When a Ga-on-Si substitution (next to 1 Mo, 5 Si and 4 W) in ordered W0.75Mo0.25Si2 (space group Cmmm, #65) (1 in 24) is calculated with DFT (PBE), the a-axis lattice constant is 4.564 angstrom, the b lattice parameter is 7.904 angstrom, the cell parameter along the c axis is 9.126 angstrom, the ⟨d_NN⟩ (dopant site, 10-fold coordination) is 2.659 angstrom and the volume change per atom is 0.486 %.
When TiO2 (titanium oxide) (space group Pnma, #62) is calculated with DFT (PBEsol), the a-axis lattice constant is 5.886 angstrom, the b lattice parameter is 3.719 angstrom, the cell parameter along the c axis is 9.049 angstrom, the ρ_calc is 2.678 g/cm^3, the nearest-neighbor distance averaged over all atoms is 1.826 angstrom and the closest atom–atom distance is 1.771 angstrom. Experiment gives TiO2 (rutile, P42/mnm) a density of 4.2 g/cm³.
We ran DFT (r2SCAN) on SrAlSnH (strontium aluminum tin hydride) (space group P3m1, #156) and found that its a-axis lattice constant is 4.494 angstrom, its cell parameter along the c axis is 5.127 angstrom, its ρ_calc is 4.340 g/cm^3, its nearest-neighbor distance averaged over all atoms is 2.187 angstrom and its closest atom–atom distance is 1.718 angstrom.
When a Cd-on-In substitution in InSi2TaO8 (space group I-4m2, #119) (1 in 4) is calculated with DFT (PBE), the a-axis lattice constant is 6.606 angstrom, the cell parameter along the c axis is 6.025 angstrom, the ⟨d_NN⟩ (dopant site, 8-fold coordination) is 2.324 angstrom and the volume change per atom is 0.745 %.
We ran DFT (PBE) on Li4Mg2PbSn (space group R-3m) and found that its a-axis lattice constant is 4.769 angstrom and its cell parameter along the c axis is 23.38 angstrom.
We ran DFT (PBE) on Ga2PAs (space group P3m1) and found that its a-axis lattice constant is 3.964 angstrom, its cell parameter along the c axis is 6.535 angstrom, its ρ_calc is 4.582 g/cm^3, its nearest-neighbor distance averaged over all atoms is 2.414 angstrom and its average distance between Ga and its 4 nearest neighbours is 2.435 angstrom.
When B substituting for C in rhombohedral graphite (C) (space group R-3m) (3.12% B) is calculated with rev-vdW-DF2, the a-axis lattice constant is 2.478 angstrom, the cell parameter along the c axis is 9.899 angstrom, the ⟨d_NN⟩ (dopant site, 3-fold coordination) is 1.491 angstrom and the volume change per atom is 1.096 %.
We ran PBE+D3(BJ) on an Al-on-Cu substitution in CuBr2 (copper bromide) (space group C2/m, #12) (under -0.8% of biaxial strain in the (001) plane, 16.7% Al) and found that its a-axis lattice constant is 7.105 angstrom, its b lattice parameter is 3.452 angstrom, its cell parameter along the c axis is 7.042 angstrom, its ⟨d_NN⟩ (dopant site, 4-fold coordination) is 2.433 angstrom and its volume change per atom is 1.461 %.
We ran DFT (PBE) on Ag2GaAlO4 (silver gallium aluminum oxide) (space group P-3m1, #164) and found that its a-axis lattice constant is 2.976 angstrom and its cell parameter along the c axis is 12.45 angstrom.
We ran PBE+D3(BJ) on MoNbS2Se2 (space group Pm, #6) and found that its a-axis lattice constant is 5.713 angstrom, its b lattice parameter is 3.298 angstrom, its cell parameter along the c axis is 6.335 angstrom, its ρ_calc is 6.017 g/cm^3, its nearest-neighbor distance averaged over all atoms is 2.455 angstrom and its lattice parameter β (conventional cell) is 108.2 °.
We ran DFT (PBEsol) on SrSi6N8 (space group Imm2, #44) and found that its a-axis lattice constant is 7.889 angstrom, its b lattice parameter is 9.300 angstrom and its cell parameter along the c axis is 4.813 angstrom. Experimentally, it has a = 7.855, b = 9.26, c = 4.801 Å (diffraction, on the paper's own axes).
We ran rev-vdW-DF2 on WMoSe3Te (space group P3m1) and found that its a-axis lattice constant is 3.361 angstrom and its cell parameter along the c axis is 13.29 angstrom.
We ran PBE+D3(BJ) on AlBNSb (space group P-6m2, #187) and found that its a-axis lattice constant is 3.477 angstrom, its cell parameter along the c axis is 6.752 angstrom, its ρ_calc is 4.077 g/cm^3, its nearest-neighbor distance averaged over all atoms is 2.007 angstrom and its average distance between Sb and its 3 nearest neighbours is 2.007 angstrom.
When GaBP2 (space group P3m1, #156) (under +0.5% of biaxial strain in the (0001) plane) is calculated with DFT (PBEsol), the a-axis lattice constant is 3.509 angstrom and the cell parameter along the c axis is 5.905 angstrom.
We ran DFT (PBEsol) on Cu substituting for Hg (site 1 of 3) in Cd3Hg3STe5 (space group Cm) (1 in 9) and found that its a-axis lattice constant is 16.68 angstrom, its b lattice parameter is 4.471 angstrom, its cell parameter along the c axis is 10.71 angstrom, its ⟨d_NN⟩ (dopant site, 4-fold coordination) is 2.506 angstrom and its volume change per atom is -2.262 %.
We ran DFT (PBEsol) on Ni substituting for Cu in CuCrS2 (space group R3m) (1 in 7) and found that its a-axis lattice constant is 3.459 angstrom, its cell parameter along the c axis is 17.98 angstrom, its ⟨d_NN⟩ (dopant site, 4-fold coordination) is 2.224 angstrom and its volume change per atom is -0.984 %.
When Cd2PI (space group P3m1) is calculated with DFT (PBEsol), the a-axis lattice constant is 4.349 angstrom, the cell parameter along the c axis is 7.562 angstrom, the ρ_calc is 5.130 g/cm^3, the nearest-neighbor distance averaged over all atoms is 2.593 angstrom and the closest atom–atom distance is 2.442 angstrom.
We ran DFT (r2SCAN) on Nb2O5 (niobium oxide) (space group Pbam, #55) and found that its a-axis lattice constant is 5.493 angstrom, its b lattice parameter is 12.36 angstrom and its cell parameter along the c axis is 3.546 angstrom.
When Na2TeO (space group P31m) is calculated with DFT (PBE), the a-axis lattice constant is 8.051 angstrom and the cell parameter along the c axis is 5.154 angstrom.
When a Hg-on-In substitution (next to 9 Al, 4 Cu and 2 In) in intermetallic CuInAl (space group Amm2, #38) (8.33% Hg) is calculated with DFT (PBE), the a-axis lattice constant is 9.122 angstrom, the b lattice parameter is 5.110 angstrom, the cell parameter along the c axis is 9.056 angstrom, the ⟨d_NN⟩ (dopant site, 15-fold coordination) is 3.080 angstrom and the volume change per atom is 0.075 %.
When S substituting for Sb (next to 2 Al, 1 Ga and 1 In) in InGaAl2As2Sb2 (space group Pm) (under +1.2% of biaxial strain in the (001) plane (on the ordered crystal's own axes), 25% S) is calculated with DFT (PBE), the a-axis lattice constant is 7.404 angstrom, the b lattice parameter is 4.358 angstrom, the cell parameter along the c axis is 7.550 angstrom, the ⟨d_NN⟩ (dopant site, 4-fold coordination) is 2.621 angstrom and the volume change per atom is -0.745 %.
We ran DFT (r2SCAN) on Ir4Cd (space group R-3m) and found that its a-axis lattice constant is 2.764 angstrom, its cell parameter along the c axis is 34.22 angstrom, its ρ_calc is 19.38 g/cm^3, its nearest-neighbor distance averaged over all atoms is 2.711 angstrom and its closest atom–atom distance is 2.697 angstrom.
When a Cl-on-Se substitution in ordered ZnTe0.5Se0.5 (space group P-4m2, #115) (1 in 8) is calculated with DFT (PBEsol), the a-axis lattice constant is 4.177 angstrom, the cell parameter along the c axis is 5.816 angstrom, the ⟨d_NN⟩ (dopant site, 4-fold coordination) is 2.628 angstrom and the volume change per atom is 1.201 %.
When 4H-Ge is calculated with DFT (PBE), the a-axis lattice constant is 4.067 angstrom, the cell parameter along the c axis is 13.33 angstrom, the ρ_calc is 5.054 g/cm^3, the nearest-neighbor distance averaged over all atoms is 2.488 angstrom and the smallest separation between two non-hydrogen atoms is 2.485 angstrom. As measured, it has a = 3.99, c = 13.107 Å (4-layer polytype, powder X-ray diffraction refinement). As measured, Ge (Fd-3m) has a density of 5.327 g/cm³ (298 K, given as specific gravity).
When a Co-on-Pd substitution in full-Heusler Pd2LiGe (1 in 16) is calculated with DFT (r2SCAN), the a-axis lattice constant is 6.007 angstrom, the ⟨d_NN⟩ (dopant site, 8-fold coordination) is 2.539 angstrom and the volume change per atom is -0.996 %.
When an Al-on-Sn substitution (site 5 of 6) in Sn6Ge3Si5 (space group P1, #1) (1 in 12) is calculated with DFT (r2SCAN), the a-axis lattice constant is 4.126 angstrom, the b lattice parameter is 9.531 angstrom, the cell parameter along the c axis is 10.26 angstrom, the ⟨d_NN⟩ (dopant site, 4-fold coordination) is 2.626 angstrom and the volume change per atom is -1.482 %.
When a Cl-on-S substitution (next to 3 Mo) in TiMoS4 (titanium molybdenum sulfide) (space group P-6m2, #187) (1 in 16) is calculated with r²SCAN+D3(BJ), the a-axis lattice constant is 3.248 angstrom, the cell parameter along the c axis is 12.05 angstrom, the ⟨d_NN⟩ (dopant site, 3-fold coordination) is 2.494 angstrom and the volume change per atom is -0.464 %.
We ran DFT (PBEsol) on shandite Sn2Co3S2 and found that its a-axis lattice constant is 5.288 angstrom and its cell parameter along the c axis is 12.99 angstrom. In experiments on it, a = 5.371 Å (rhombohedral).
When an Al-on-Hg substitution (next to 1 Se and 3 Te) in ordered HgSe0.5Te0.5 (space group R3m, #160) (1 in 14) is calculated with DFT (PBEsol), the a-axis lattice constant is 4.467 angstrom, the cell parameter along the c axis is 21.89 angstrom, the ⟨d_NN⟩ (dopant site, 4-fold coordination) is 2.587 angstrom and the volume change per atom is -0.765 %.
When a Nb-on-Hf substitution in a sheet of HfNCl (1 in 8) is calculated with DFT (PBE), the a-axis lattice constant is 3.587 angstrom, the thickness between the outermost atoms is 6.192 angstrom and the relative variation of the area per atom is -0.034 %.
When InGaAlP3 (indium gallium aluminum phosphide) (space group P3m1, #156) is calculated with DFT (PBEsol), the a-axis lattice constant is 3.943 angstrom and the cell parameter along the c axis is 19.54 angstrom.
We ran DFT (PBE) on orthorhombic tridymite (SiO2) (space group C2221) and found that its a-axis lattice constant is 5.044 angstrom, its b lattice parameter is 8.924 angstrom, its cell parameter along the c axis is 8.378 angstrom, its ρ_calc is 2.117 g/cm^3, its nearest-neighbor distance averaged over all atoms is 1.620 angstrom and its closest atom–atom distance is 1.616 angstrom. Measurements on it find a = 5.034, b = 8.755, c = 8.212 Å (diffraction, on the paper's own axes) and a density of 2.26 g/cm³ (α-tridymite).